wurtzite BN, +2% uniaxial strain along [0001] by PBE+D3(BJ) => energy relative to the unstrained cell 7.231 meV/atom, uniaxial stress, positive in tension 19.28 GPa
Ge$_{3}$Si$_{3}$N$_{8}$ [No. 174], +3% uniaxial strain along [0001] by PBEsol => volume 12 Å³/atom
B82 Ni$_{2}$In, at 2 GPa by PBE => lattice constant a 4.291 Å, lattice constant c 5.222 Å, density 9.261 g/cm³, mean distance to the nearest neighbour 2.522 Å, shortest distance from In to its first shell of neighbours 2.478 Å, longest distance from In to its first shell of neighbours 2.800 Å [experimental value: Ni2In (β, NiAs type, P63/mmc) at ambient pressure: a = 4.17, c = 5.12 Å]
MnAuNiIn [No. 216] by PET-OMat-S (machine-learned potential) => lowest optical phonon at the zone centre (negative if imaginary) 86.42 cm⁻¹
Sc$_{3}$Ga$_{2}$Al$_{3}$N$_{8}$ [No. 8] by LDA => electron effective mass 0.69 m_e
Ca$_{2}$GeO$_{4}$ [No. 14] by PBEsol (remark: doubtful) => hole mass (harmonic mean over directions) 7.166 m_e
HgSnSe$_{3}$ [No. 156], +3.6% uniaxial strain along [11-20] by PBE+D3(BJ) => density of states within about 0.2 eV of the Fermi level 0.500 states/eV per atom, energy relative to the unstrained cell 4.316 meV/atom, uniaxial stress, positive in tension 1.522 GPa
FePdB [Ima2] by MACE-MPA-0 (machine-learned potential) => volume 11 Å³/atom
Li$_{7}$TaO$_{6}$ [No. 146], +4.5% uniaxial strain along [0001] by AM05 => electron effective mass 2.20 m_e
GeSiO$_{4}$ [No. 187] by HSE06@PBE => calculated smallest direct gap 5.825 eV
W$_{2}$MoO$_{9}$ [No. 65], -1.5% biaxial strain in the (010) plane by LDA => energy relative to the unstrained cell 11.30 meV/atom, mean in-plane stress, positive in tension -8.399 GPa
CsCl-type ScAl by optB86b-vdW => volume 19 Å³/atom
In$_{2}$PSb [No. 160], on the lattice of In2AsSb by PBEsol => mean distance to the nearest neighbour 2.676 Å, mean distance from the P site to its 4 nearest neighbours 2.657 Å
NiCu$_{2}$Zn [No. 123], +1.6% biaxial strain in the (001) plane by PBEsol => strain normal to the (001) plane -1.978 %
ferroelectric LiTaO$_{3}$ [No. 161], -1% uniaxial strain along [11-20] by LDA => volume 10 Å³/atom [experimental value: unstrained LiTaO3 (R3c): volume 10.57 Å³/atom (293 K, diffraction)]
Al$_{3}$GaH$_{12}$ [No. 166] by LDA => bulk modulus 35 GPa